Computed values

According to DFT-HSE06, Ti4N5 in C2/m, No. 12 has a computed Eg of 0.00 eV. According to DFT-r2SCAN, CsSbTe2 in R3m, No. 160 has an elastic constant C33 of 51.33 GPa, an elastic constant C44 of 16.80 GPa, a Poisson's ratio (Hill) of 0.270, an aggregate compressional wave velocity VP of 2.969 km/s, an aggregate shear-wave velocity VS of 1.666 km/s and a Debye temperature derived from elastic moduli of 161.5 K. At the DFT-HSE06 level, Pt7Ni in Fm-3m, No. 225 (remark: doubtful: the run may have ended in a false, metastable or unconverged electronic or spin state) shows a D(E) averaged from about 0.2 eV below to about 0.2 eV above EF of 0.736 states/eV per atom, a degree of spin polarisation around EF of -50.66 % and a maximum atom-resolved spin moment of 1.294 μB. At the DFT (LDA) level, InPb2 in I4/mmm, No. 139 shows a lowest zone-center optical phonon frequency (negative if imaginary) of 22.78 cm-1. According to SevenNet-l3i5 (machine-learned potential), SmScSi in I4/mmm, No. 139 (-2.4% biaxial strain in the (100) plane) has a V/N of 23.3 Å³ per atom. Measurements on unstrained SmScSi (I4/mmm) find a volume of 23.48 Å³/atom (diffraction). At the r²SCAN+D3(BJ) level, As2O3 in R3m, No. 160 (-1% uniaxial strain along [1-100]) (remark: doubtful) shows an electron band mass of 1.25 mₑ. At the DFT (LDA) level, gamma-CsPbI3 in Pnma (+1.5% biaxial strain in the (001) plane, other dimensions held) shows a computed minimum direct band gap of 2.403 eV. At the DFT-HSE06 level, AgTlSiSe4 in I-4, No. 82 (remark: doubtful) shows a harmonic average of the effective mass of holes over crystal directions of 0.453 mₑ. According to DFT-r2SCAN, Cd4Sn2SeTe5 in P3m1, No. 156 has a D(E) averaged from about 0.4 eV below to about 0.4 eV above EF of 0.158 states/eV per atom. According to DFT-r2SCAN, Ce2O2Cl5 in Cmmm, No. 65 (-2.25% biaxial strain in the (010) plane) has an a-axis length of 8.313 Å, a cell length b of 14.07 Å, a lattice parameter c of 4.026 Å, a theoretical density of 3.452 g cm⁻³, a ⟨dNN⟩ of 2.441 Å and a minimum distance from Cl to its nearest neighbors of 2.761 Å. According to DFT-r2SCAN, Sc3Se2S2 in C2/m (-1% uniaxial strain along [010]) has a maximum distance from Sc to its first-shell neighbors of 2.777 Å and an average Poisson strain of 0.268 %. According to DFT-r2SCAN, NpP in P63/mmc, No. 194 (remark: doubtful: it relaxed to a cell whose proportions differ from the given one's by over 8%) has an E − E_rocksalt of 78.12 meV/atom, a Poisson's ratio (Hill) of 0.359, an aggregate compressional wave velocity VP of 3.452 km/s, an aggregate shear-wave velocity VS of 1.620 km/s and a Debye temperature derived from elastic moduli of 185.3 K. According to DD-r²SCANH, YZrNO2 in I212121, No. 24 (at 8 GPa) has a computed minimum direct band gap of 4.461 eV. According to DFT-PBEsol, Eu4Sb2O in I4/mmm, No. 139 (+0.8% biaxial strain in the (001) plane) has a relative change in the (001) interplanar spacing of -0.477 %. At the SG4 level, Al3In3Sb4As2 in P3m1 shows a V/N of 29.5 Å³ per atom. According to DFT-HSE06, La2Ni2SnSiN2 in P4mm, No. 99 has a V/N of 16.5 Å³ per atom.